{"compound": "Fe5B2Si", "space_group": "I4/mcm", "method": "DFT (PBE)", "cell volume per atom [Å³/atom]": 10}
{"compound": "NbMo3", "space_group": "Cmmm", "method": "DFT (PBE)", "cell volume per atom [Å³/atom]": 16}
{"compound": "Zr2TiNbN4", "space_group": "Pmmm", "method": "MACE-MPA-0 (machine-learned potential)", "cell volume per atom [Å³/atom]": 11}
{"compound": "SC16 GaAs", "method": "PET-OMat-S+D3(BJ) (machine-learned potential)", "cell volume per atom [Å³/atom]": 21, "lab value": "GaAs (F-43m): volume 22.59 Å³/atom (diffraction)"}
{"compound": "Mo2TiN3", "space_group": "P-3m1", "system": "at 1.5 GPa", "method": "PET-OMat-S (machine-learned potential)", "cell volume per atom [Å³/atom]": 10}
{"compound": "Sn2CdP2", "space_group": "P4mm", "system": "at 10 GPa", "method": "PET-OMat-S (machine-learned potential)", "cell volume per atom [Å³/atom]": 24}
{"compound": "Ga4P2SbAs", "space_group": "Cm", "system": "+2.4% biaxial strain in the (001) plane", "method": "GFN1-xTB (tight binding)", "cell volume per atom [Å³/atom]": 25}
{"compound": "K2NaScF6", "space_group": "I4/mmm", "method": "AM05", "cell volume per atom [Å³/atom]": 16, "lab value": "K2NaScF6 (Fm-3m): volume 15.20 Å³/atom (diffraction)"}
{"compound": "Pd5AuSn2", "space_group": "Amm2", "method": "DFT (PBE)", "cell volume per atom [Å³/atom]": 17}
{"compound": "zinc-blende InP", "space_group": "F-43m", "method": "r²SCAN+D3(BJ)", "cell volume per atom [Å³/atom]": 25, "lab value": "volume 25.27 Å³/atom (diffraction)"}
{"compound": "Li2BiSbO6", "space_group": "P4/m", "method": "DFT (PBEsol)", "cell volume per atom [Å³/atom]": 12}
{"compound": "Cu2Cd5", "space_group": "P63/mmc", "system": "-0.75% uniaxial strain along [0001]", "method": "SevenNet-l3i5 (machine-learned potential)", "cell volume per atom [Å³/atom]": 19}
{"compound": "WMo3S8", "space_group": "Pmm2", "system": "-2.4% biaxial strain in the (010) plane", "method": "GFN1-xTB (tight binding)", "remark": "doubtful: it relaxed to a cell whose proportions differ from the given one's by over 8%", "cell volume per atom [Å³/atom]": 17}
{"compound": "Pt2Al3", "space_group": "P-3m1", "method": "DFT (r2SCAN)", "cell volume per atom [Å³/atom]": 16}
{"compound": "Ti2N2O", "space_group": "Cmc21", "method": "DFT (PBEsol)", "cell volume per atom [Å³/atom]": 16}
{"compound": "Ga5As3Sb2", "space_group": "R3m", "system": "+1% biaxial strain in the (0001) plane", "method": "DFT (PBE)", "cell volume per atom [Å³/atom]": 27}